First-principles data

As2 Mo1 Ta1 (P-3m1) by HSE06 hybrid DFT -> calculated band gap 0.00 eV
Cu3 Sr1 (R-3m), (11-20) face, 8.3 Å thick film by HSE06 hybrid DFT -> calculated band gap 0.00 eV
Nb1 Ta5 W3 (Imm2) by SCAN+rVV10 -> calculated band gap 0.00 eV
Mg2Si (P4/nmm) by HSE06 hybrid DFT -> calculated band gap 0.00 eV; vs experiment: Mg2Si (Fm-3m): band gap = 0.71 eV (polycrystal)
Mo1 Ta3, (001)-oriented film, ~11 Å slab cut parallel to {332} of the cubic parent structure, with Nb occupying the outermost Ta sites by DFT (PBEsol) -> calculated band gap 0.00 eV
TaNbCo3Al3 (P4mm) by DFT (PBEsol) -> calculated band gap 0.00 eV
Ga3 Pd1 Rh2 Sc3 (P-62m), (10-10) face, 12.4 Å thick film by HSE06 hybrid DFT -> calculated band gap 0.00 eV
Pd7SnP2 (Fmmm) by AM05 -> calculated band gap 0.00 eV
Rb2TeAt6 (I4/m), (101) surface, 6.7 Å film by HSE06 hybrid DFT -> calculated band gap 2.09 eV
Al3 Mo1 Sc4 (Fmmm) by HSE06 hybrid DFT -> calculated band gap 0.00 eV
Co2 Ge2 Y1 (P4/nmm), (100) face, 8.0 Å thick film by HSE06 hybrid DFT -> calculated band gap 0.00 eV
Bi1 Ga1 Hf2 Pt2 (I-42d) by DFT (PBEsol) -> calculated band gap 0.82 eV